Calculated properties

We ran DFT-r2SCAN on Sr₃MnN₃ in P6₃/m ((0001) biaxial strain, ε = +0.5%) and found that its lattice parameter a is 7.707 angstrom, its c-axis lattice parameter is 5.245 angstrom, its ρ is 4.429 g/cm3, its average nearest-neighbor distance ⟨d_NN⟩ is 2.133 angstrom, its shortest Sr–X distance (X in the first shell) is 2.657 angstrom and its distance from strontium to the furthest atom in its first coordination sphere is 2.879 angstrom. When unstrained Sr3MnN3 (P63/m) is measured, a = 7.642 Å.
When Ni₄In₅ in I4/mmm is calculated with DFT-HSE06, the formation energy is 0.2 eV per atom.